According to r²SCAN, Y₅Si₄ in Pnma, #62 has a bulk modulus B_0 of 78 GPa.
At the r²SCAN level, marcasite CrSb₂ shows a bulk modulus B_0 of 67 GPa. Experimentally, CrSb2 (I4/mcm) has a bulk modulus of 77 GPa (synchrotron powder XRD in a diamond anvil cell).
At the r²SCAN level, In12OsV3O28 in Imm2 shows a bulk modulus B_0 of 167 GPa.
According to r²SCAN, Zr₃TlC₂ in P6₃/mmc, #194 has a bulk modulus B_0 of 146 GPa.
At the r²SCAN level, Tb₄CuS₃ in Cmmm, #65 shows a bulk modulus B_0 of 88 GPa.
According to r2SCAN+rVV10, Nd₆Ge₃Se₁₄ in P3, #143 has a bulk modulus B_0 of 61 GPa.
According to r2SCAN+rVV10, 2H-MoSe₂ in P6₃/mmc, #194 has a bulk modulus B_0 of 50 GPa. Experiment gives it a bulk modulus of 45.7 GPa (2H, high-pressure X-ray diffraction).
According to r2SCAN+rVV10, Li5Mg in Amm2 has a bulk modulus B_0 of 17 GPa.
According to r²SCAN, Ba₅Bi₂O₂ in P4/mmm, #123 has a bulk modulus B_0 of 38 GPa.
According to r²SCAN, Sr₈Pa₃IrF₄₄ in P1, #1 has a bulk modulus B_0 of 28 GPa.
According to r2SCAN+U, Ba₃SrCr₄(PO₄)₈ in C2/m, #12 has a bulk modulus B_0 of 75 GPa.
At the r²SCAN level, MgZr₂Cu in P4mm, #99 shows a bulk modulus B_0 of 77 GPa.
According to r²SCAN, Ca2SnGeSi2O10 in P-1 has a bulk modulus B_0 of 137 GPa.
At the r²SCAN level, Ti7TaN8 in Fm-3m shows a bulk modulus B_0 of 303 GPa.
According to r²SCAN, TaFePd₆ in P4/mmm, #123 has a bulk modulus B_0 of 200 GPa.
At the r²SCAN level, β-MoB in Cmcm shows a bulk modulus B_0 of 324 GPa. In the lab, MoB (I41/amd) shows a bulk modulus of 311 GPa (powder, angle-dispersive X-ray diffraction in a diamond anvil cell).